DFT results

A two-dimensional (2D) nanosheet of α-tin monosulfide (Pnma) (2 layers) was studied in DFT-LDA, where its ionization energy equals 4.84 eV. As measured, SnS (Pnma) has an ionisation energy of 4.71 eV (single crystal, 300 K, XPS).
Within DFT (PBEsol), the (100) MgCd4SSe4 surface (Imm2) (4.3 Å film) is found to have an ionization energy of 5.80 eV.
A two-dimensional (2D) nanosheet of Ga2TeSe (R3m) (1 layer) was studied in optB88-vdW (remark: doubtful), where its ionization energy equals 5.17 eV.
A sheet of WS2 (P63/mmc) (3 layers) was studied in DFT (PBE), where its ionization energy equals 5.00 eV. Experiment gives WS2 (R3m) an ionisation energy of 5.74 eV (film, 1 layer).
the (11-20) Cu2GaAlO4 surface (P-3m1) (7.3 Å film) was studied in DFT (PBEsol), where its ionization energy equals 4.75 eV.
the (010) In3GaAs2Sb2 surface (Cm) (4.4 Å film) was studied in r2SCAN meta-GGA, where its ionization energy equals 5.17 eV.
the (110) CsCl-type potassium iodide surface (12.3 Å film) was studied in PBE+D4, where its ionization energy equals 5.04 eV. Experiment gives KI (Fm-3m) an ionisation energy of 7.19 eV (photoelectric threshold).
the (010) Sc2AlN3 surface (Immm) (8.9 Å film) was studied in DFT (PBE), where its ionization energy equals 3.83 eV.
Within DFT (PBEsol), the (001) Ge7Si surface (C2/m) (8.0 Å film, hydrogen-capped) is found to have an ionization energy of 4.48 eV.
Within vdW-DF-cx, a two-dimensional (2D) nanosheet of BiSbSe2Te is found to have an ionization energy of 5.70 eV.
Within DFT (PBE), a (11-20) slab of ScAlO3 (scandium aluminate) (R3c) (10.1 Å film) is found to have an ionization energy of 6.71 eV.
Within PBE+D3(BJ), a two-dimensional (2D) nanosheet of WMo2S3Se3 (Cm) (2 layers) (remark: doubtful) is found to have an ionization energy of 4.35 eV.
Within vdW-DF-cx, a two-dimensional (2D) nanosheet of 2H-tin disulfide (P-3m1) (1 layer) is found to have an ionization energy of 6.82 eV. Experiment gives SnS2 (P-3m1) an ionisation energy of 6.44 eV (single crystal, 300 K, slight surface contamination, possible band bending, XPS).
Within PBE+D3, the (0001) surface of β-Si3N4 (P63/m) (5.9 Å film) is found to have an ionization energy of 6.04 eV.
the (010) Ge2STe surface (Cm) (4.0 Å film) was studied in revPBE, where its ionization energy equals 4.87 eV.
the (110) Rb2KCrF6 surface (Fm-3m) (6.3 Å film) was studied in PW91, where its ionization energy equals 3.84 eV.